According to r2SCAN meta-GGA, monoclinic Mg4VSbAs6 [Cm] has a mean atomic volume of 26.3 A^3/atom.
According to BEEF-vdW, monoclinic Sr2ScNbO6 [C2/m] has a mean atomic volume of 13.5 A^3/atom.
At the MACE-MPA-0 (machine-learned potential) level, Ti4TaV3Mn2 [Amm2] shows a B_0 of 138 GPa.
According to PET-OMat-S (machine-learned potential), monoclinic Pb2Sn2Se2STe [Cm] (under biaxial strain of +3% in the (001) plane) (remark: without LO-TO splitting) has a highest phonon wavenumber at q = 0 (without LO–TO splitting) of 166 1/cm.
According to rSCAN, Si5C [I-4m2] (at 10 GPa) has a near-Fermi-level density of states (DOS, window half-width ≈ 0.2 eV) of 0.045 states/eV per atom.
According to HSE06 hybrid DFT, triclinic Mo3Se3S2Te [P1] (same cell size and shape as Hf3Se3S2Te) has a computed minimum direct energy gap of 1.106 eV.
At the HISS level, monoclinic NbSe2Br2 [C2/m] shows a computed band gap E_g of 2.23 eV.
According to GGA-PBEsol, rhombohedral InAlP2 [R3m] (under biaxial strain of +1% in the (11-20) plane) has a computed minimum direct energy gap of 1.234 eV. Experiment gives Al0.5In0.5P (alloy, F-43m) a smallest direct gap of 2.61 eV (film, 6e+17 carriers per cm³, p-type cladding layer in laser structure, photoreflectance).
According to r2SCAN meta-GGA, Sr2AuBi [Fm-3m] has a crystallographic density D_x of 7.633 g/cm³, a mean NN distance of 3.450 Å, a unit-cell edge length a of 7.967 Å and an average distance from the Bi site to its 8 nearest neighbors of 3.450 Å.
At the PBEsol+DMFT level, orthorhombic YNi4Sn [Cmmm] shows a max. long-lived d moment (PM state) of 0.094 μB, a largest unscreened (instantaneous) d-shell local moment of 1.005 μB and a ratio of the quasiparticle effective mass to the band mass of 1.436.
According to BEEF-vdW, VIn3O4Cl4 [Fmm2] has a largest on-site spin moment of 1.838 μB.
According to HISS, tetragonal HfIn2Tl [I-4m2] has a Θ_D (elastic) of 236.3 K.
At the GGA-PBEsol level, tetragonal TiZn2Si [P4/mmm] (under biaxial strain of +2% in the (001) plane) shows a near-Fermi-level density of states (DOS, window half-width ≈ 0.2 eV) of 0.305 states/eV per atom, a mean Fermi speed of 6.232 10⁵ m/s, an energy relative to the unstrained structure of 8.672 meV atom⁻¹ and an average in-plane stress (σ_xx + σ_yy)/2 (tensile > 0) of 5.043 GPa.
According to r2SCAN+D3(BJ)-ATM, Cs2MoOF5 [I4mm] has a mean atomic volume of 20.7 A^3/atom.
At the r2SCAN meta-GGA level, tetragonal Mg3Y2La [P4/mmm] shows a softest optical mode frequency at q = 0 (negative if unstable) of 70.09 1/cm.
At the GGA-PBEsol level, tetragonal LiAgB2O4 [I-4] shows an effective mass of electrons of 0.55 mₑ.
At the GGA-PBEsol level, tetragonal Ba2SrNa [P4mm] shows a softest optical mode frequency at q = 0 (negative if unstable) of 46.67 1/cm.
At the optPBE-vdW level, tetragonal LaAu2Si2 [I4/mmm] (remark: without LO-TO splitting) shows a highest phonon wavenumber at q = 0 (without LO–TO splitting) of 406 1/cm.
According to SevenNet-l3i5 (machine-learned potential), tetragonal Cs2SbOF5 [I4mm] has a mean atomic volume of 23.2 A^3/atom.
According to DD-PBE0, wurtzite ZnO [P63mc] has a computed band gap E_g of 2.93 eV. As measured, it has a band gap of 3.4 eV (wurtzite, 300 K).
At the DFT-LDA level, monoclinic VAu [P2/m] shows a mean atomic volume of 14.6 A^3/atom.
At the rev-vdW-DF2 level, Ca8Zn3Ag [P422] shows a near-Fermi-level density of states (DOS, window half-width ≈ 0.4 eV) of 0.892 states/eV per atom.
At the GGA-PBEsol level, SrNi2As2 [I4/mmm] (+1.5% biaxial strain in the (100) plane) shows a c-axis lattice parameter of 10.29 Å, a crystallographic density D_x of 6.724 g/cm³, a mean NN distance of 2.525 Å, a shortest center-to-vertex distance in the Sr coordination polyhedron of 3.255 Å, a largest Sr–ligand distance in the first coordination shell of 4.172 Å and an out-of-plane strain ε_⊥ for the (100) orientation of -0.685 %. Experimentally, unstrained SrNi2As2 (ThCr2Si2-type tetragonal, I4/mmm) has a = 4.137, c = 10.188 Å (single crystal, 124 K, single-crystal x-ray diffraction).
At the rVV10 level, rhombohedral MgCN2 [R-3m] shows an enthalpy of formation of -0.77 eV per atom. When it is measured, the formation enthalpy is -61 kcal/mol (298 K).